Computed values

1. calcite-type GaBO3 in R-3c: HSE06 atomic volume 9 Å³ per atom [measured: volume 8.53 Å³/atom (100 K, diffraction)]